Simulation summary

CrC6O6 [Pnma]
functional: optB88-vdW
cell parameter a: 11.436 angstrom
length of lattice vector b: 10.856 angstrom
c: 6.158 angstrom
measured: a = 11.474, b = 10.894, c = 6.189 Å (11 K, diffraction, on the paper's own axes)

cubic HfRh₃ [Pm-3m, no. 221]
functional: revTPSS
mean atomic volume: 14.8 A^3/atom
measured: volume = 14.96 Å³/atom (diffraction)

tetragonal Ba₄Ga₅LiSe₁₂ [P-42₁c, no. 114]
functional: B3LYP
mean atomic volume: 29.7 A^3/atom
measured: volume = 27.35 Å³/atom (93 K, diffraction)

orthorhombic europium manganite
functional: r2SCAN+U
mean atomic volume: 11.4 A^3/atom
measured: volume = 11.67 Å³/atom (diffraction)

barringerite (diiron phosphide)
functional: r2SCAN
ΔEf: -0.31 eV per atom
measured: formation enthalpy = -160.2 kJ/mol (298 K)

cubic Co₂FeGa [Fm-3m, no. 225]
functional: PBE
net magnetization: 1.26 μ_B/atom
measured: saturation moment per atom = 1.292 μB

monoclinic indium orthoniobate [P2/c, no. 13]
functional: LDA
ΔEf: -2.57 eV per atom

monoclinic Ba₂GaSe₄ [P2₁/c, no. 14]
functional: optB86b-vdW
ΔEf: -1.49 eV per atom

anosovite-type tritantalum pentanitride, on the r2SCAN structure
functional: G0W0 from r2SCAN
calculated smallest direct band-gap energy Eg,dir: 2.45 eV

B2 nickel monoaluminide
functional: RPBE
stiffness matrix element C33: 196 GPa
stiffness matrix element C44: 112 GPa
stiffness matrix element C66: 112 GPa
measured: C44 = 116.8 GPa (single crystal)

orthorhombic CuRbSe₃Zr [Cmcm, no. 63]
functional: B3LYP
ΔEf: -1.32 eV per atom

antifluorite Li2Te [Fm-3m]
functional: MACE-MPA-0 (a learned potential that was trained on PBE), at its own relaxed structure and not DFT's
ΔEf: -1.05 eV per atom
measured: formation enthalpy = -85 kcal/mol (298 K)